First-principles data

1. rhombohedral RbK4AuBi2 [R-3m, rhombohedral]: vdW-DF-cx volume 39 Å³/atom
2. CdBeSSe [P3m1]: HSE calculated smallest direct gap 1.826 eV, hole mass (harmonic mean over directions) 0.445 m_e
3. Pd10MgZn [C2/m]: MACE-MPA-0 (machine-learned potential) lowest optical phonon at the zone centre (negative if imaginary) 82.10 cm⁻¹
4. cubic Li6NO5I [F-43m, cubic]: HSE mean electron effective mass 0.94 m_e
5. Ti3Co2Ir3 [P-62m]: HSE formation energy -0.5 eV/atom
6. monoclinic Sc4AsSb2Bi [P2/m, monoclinic], (001) in-plane biaxial strain of -3.6%: HSE calculated band gap 0.0 eV
7. tetragonal LaLuH4 [P4/nmm, tetragonal], 2:2 superlattice: r²SCAN density of states within about 0.4 eV of the Fermi level 0.241 states/eV per atom
8. orthorhombic CdAu5Ag2 [Immm, orthorhombic]: MACE-MPA-0 (machine-learned potential) formation energy -0.1 eV/atom
9. cubic TiIrZn2 [F-43m, cubic]: DFT-LDA formation energy -0.4 eV/atom
10. TaWRu4Ag2 [C2/m]: HSE calculated band gap 0.0 eV
11. rhombohedral K4SSe [R-3m, rhombohedral]: HSE calculated smallest direct gap 3.122 eV
12. trigonal GaAl3N2P2 [P3m1, trigonal]: vdW-DF-cx (remark: doubtful: it includes the strain energy of another functional's geometry) formation energy -0.6 eV/atom
13. CaSb2 [Cmcm]: HSE calculated band gap 0.0 eV; vs measured: CaSb2 (P21/m): band gap 0 eV (a metal, no gap)
14. hexagonal Ti2CuC [P63/mmc, hexagonal]: r²SCAN formation energy -0.5 eV/atom
15. tetragonal AgCuAl2S4 [I-42m, tetragonal]: r2SCAN+D3(BJ) mean electron effective mass 0.25 m_e
16. MgRu2B2 [P4/mbm]: r2SCAN+SOC density of states within about 0.2 eV of the Fermi level 0.380 states/eV per atom
17. cubic ScZrRhCu [F-43m, cubic]: GGA-PBEsol volume 17 Å³/atom
18. K2NaBi [P63/mmc], -3% biaxial strain in the (0001) plane, other dimensions held: HSE calculated smallest direct gap 0.446 eV, energy relative to the unstrained cell 9.230 meV/atom, mean in-plane stress, positive in tension -1.331 GPa
19. orthorhombic NbCr3 [Immm, orthorhombic]: MACE-MPA-0 (machine-learned potential) volume 14 Å³/atom
20. monoclinic CdInGaSe2Te2 [C2, monoclinic], ε_[001] = -1.2%, uniaxial: r2SCAN+SOC calculated smallest direct gap 1.249 eV
21. cubic KZnF3, (001) in-plane biaxial strain of +3%: G0W0+BSE binding energy of the lowest direct exciton 1.141 eV, energy of the lowest bright exciton 8.227 eV, refractive index at 589 nm with excitons 1.505; vs measured: unstrained KZnF3 (Pm-3m): refractive index 1.53 (at 589 nm)
22. monoclinic CsPdCl3 [C2/m, monoclinic]: r²SCAN formation energy -1.3 eV/atom
23. monoclinic SrGa2O4 [P21, monoclinic]: r²SCAN calculated band gap 3.7 eV; vs measured: SrGa2O4 (phase not stated): optical gap 4.7 eV (optical absorption)
24. tetragonal Ti4CN3 [I4/mmm, tetragonal]: PET-OMat-S (machine-learned potential) lowest optical phonon at the zone centre (negative if imaginary) 206.1 cm⁻¹